Cu2Ga2Te3S [C2] | DFT (r2SCAN) | E_form -0.41 eV/atom
AsCaSc [I4/mmm] | DFT (PBEsol) | cell volume per atom 23.0 Å³ per atom
AlBi₁₅O₂₄(121̄) [P1] | DFT (r2SCAN) | specific surface energy 0.24 J/m^2
GeNb₂Te₄ [P2₁/c] | r2SCAN+D4 | E_form -0.55 eV/atom
Al₂Mn [Immm] | DFT (r2SCAN) | minimum site-exchange energy of two unlike atoms 0.42 eV
Co₁₅FeGe₁₆Mg₁₆ [I4̄2m] | DFT (r2SCAN) | site magnetic moment (max.) 2.37 Bohr magnetons | saturation magnetization 0.02 T | magnitude of the spin polarization at the Fermi level 1 % | energy of the lowest non-ferromagnetic order relative to the ferromagnetic state 5 meV per magnetic atom
O₂Si [Cm] | G0W0@r2SCAN, before the exciton | calculated G0W0 band gap without excitonic effects 9.81 eV
O₇Sc₂Ti₂ [C2/m], Pd_Sc | the study of a defect (r2SCAN, against HSE06's band edges) | energy of formation of the defect with the Fermi energy at the gap centre, in the growth limit that favours it 1.80 eV | ΔH_f of the defect at E_F = E_VBM + E_g/2 on its energetically preferred site, in its most favorable growth limit 1.80 eV
CaAlO(BO3) [Ccc2] | hybrid DFT (HSE06) | calculated minimum direct energy gap 6.59 eV
Y2WO6 [P212121] | DFT (r2SCAN) | cell volume per atom 13.0 Å³ per atom; vs experiment: volume = 12.98 Å³/atom (diffraction)
CrO₇SbY₂ [Imma], neutral V_O, O-rich chemical potentials | DFT (r2SCAN) | ΔE_f 3.92 eV
Ag2HgGeS4 [I-42m] | DFT (r2SCAN) | crystal density 5.53 g/cc | energy relative to competing phases 11 meV/atom | atomization energy per atom 3.03 eV/atom; vs experiment: Ag2HgGeS4 (orthorhombic): density = 5.629 g/cm³ (calculated from X-ray cell)